rock-salt VH in Fm-3m | MACE-MPA-0 (machine-learned potential) (remark: without LO-TO splitting) | highest optical phonon frequency at Γ: 953 cm⁻¹
PtNiSi in F$\bar{4}$3m, cubic | LDA (remark: without LO-TO splitting) | highest optical phonon frequency at Γ: 283 cm⁻¹
CdZn$_2$O$_3$ in P6$_3$mc, hexagonal | PBEsol (remark: without LO-TO splitting) | highest optical phonon frequency at Γ: 559 cm⁻¹
MgHfOs2C4 in P4mm | PET-OMat-S (machine-learned potential) (remark: without LO-TO splitting) | highest optical phonon frequency at Γ: 1201 cm⁻¹
MgZnW$_2$O$_8$ in P2, monoclinic, under biaxial strain of +1% in the (001) plane | PBE (remark: without LO-TO splitting) | highest optical phonon frequency at Γ: 866 cm⁻¹
MgCdHgSe3 in P3m1 | PBEsol (remark: without LO-TO splitting) | highest optical phonon frequency at Γ: 279 cm⁻¹
Fe$_5$Co$_3$Ni$_2$ in Cmmm, orthorhombic | MACE-MPA-0 (machine-learned potential) (remark: doubtful: it relaxed to a cell whose proportions differ from the given one's by over 8%; without LO-TO splitting) | highest optical phonon frequency at Γ: 261 cm⁻¹
TaBGe$_2$ in R3m, rhombohedral | PET-MAD-S 1.6 (machine-learned potential) (remark: without LO-TO splitting) | highest optical phonon frequency at Γ: 500 cm⁻¹
fluorite-type Al$_2$Cu, under biaxial strain of -3% in the (001) plane | PBEsol (remark: without LO-TO splitting) | highest optical phonon frequency at Γ: 331 cm⁻¹
TiMoCSn in Pmm2, orthorhombic | PET-OMAD-S (machine-learned potential) (remark: without LO-TO splitting) | highest optical phonon frequency at Γ: 653 cm⁻¹
InSc$_2$BN$_4$ in Cm, monoclinic | PBEsol (remark: without LO-TO splitting) | highest optical phonon frequency at Γ: 1021 cm⁻¹
Ag2ClBr in R-3m, +3% biaxial strain in the (0001) plane | PBE (remark: without LO-TO splitting) | highest optical phonon frequency at Γ: 147 cm⁻¹
CSi$_2$N$_4$ in P2$_1$/m, monoclinic | PBEsol (remark: without LO-TO splitting) | highest optical phonon frequency at Γ: 1197 cm⁻¹
ordered PbS$_{0.5}$Se$_{0.5}$ in R$\bar{3}$m, rhombohedral, ε$_{biax}$ = +4.5% in the (0001) plane, all other strains zero | PBEsol (remark: without LO-TO splitting) | highest optical phonon frequency at Γ: 166 cm⁻¹
Fe$_2$Pt$_2$Co$_3$ in I4/mmm, tetragonal | MACE-MPA-0 (machine-learned potential) (remark: without LO-TO splitting) | highest optical phonon frequency at Γ: 248 cm⁻¹
PtS$_2$, atomically thin sheet | LDA (remark: without LO-TO splitting) | highest optical phonon frequency at Γ: 345 cm⁻¹
MgAlCH in P4/mmm, tetragonal, uniaxial strain ∥ [110]: +1.5% | PBEsol (remark: without LO-TO splitting) | highest optical phonon frequency at Γ: 939 cm⁻¹
Ba$_2$ZrNbO$_6$ in Fm$\bar{3}$m, cubic | MACE-MPA-0 (machine-learned potential) (remark: without LO-TO splitting) | highest optical phonon frequency at Γ: 642 cm⁻¹
LaZn$_3$Si$_2$ in P6/mmm, hexagonal | PET-MAD-S 1.6 (machine-learned potential) (remark: without LO-TO splitting) | highest optical phonon frequency at Γ: 312 cm⁻¹
BiSbTe$_3$, atomically thin sheet | LDA (remark: without LO-TO splitting) | highest optical phonon frequency at Γ: 173 cm⁻¹
RbKCa$_2$F$_6$ in Fm$\bar{3}$m, cubic | PBE (remark: without LO-TO splitting) | highest optical phonon frequency at Γ: 457 cm⁻¹
B20 CoSi in P213, +1% biaxial strain in the (111) plane | PET-MAD-S 1.6 (machine-learned potential) (remark: without LO-TO splitting) | highest optical phonon frequency at Γ: 434 cm⁻¹ [experiment: unstrained CoSi (B20 cubic, P213): highest zone-centre phonon = 423.4 cm⁻¹ (single crystal, 40 K, inelastic neutron scattering)]
rutile GeO$_2$ in P4$_2$/mnm, tetragonal, at p = 3 GPa | PBEsol+D3(BJ) (remark: without LO-TO splitting) | highest optical phonon frequency at Γ: 867 cm⁻¹ [experiment: GeO2 (rutile-type, P42/mnm) at ambient pressure: highest zone-centre phonon = 873 cm⁻¹ (300 K, micro-Raman spectroscopy)]
GaInAl2O6 in P-3m1 | PBEsol (remark: without LO-TO splitting) | highest optical phonon frequency at Γ: 744 cm⁻¹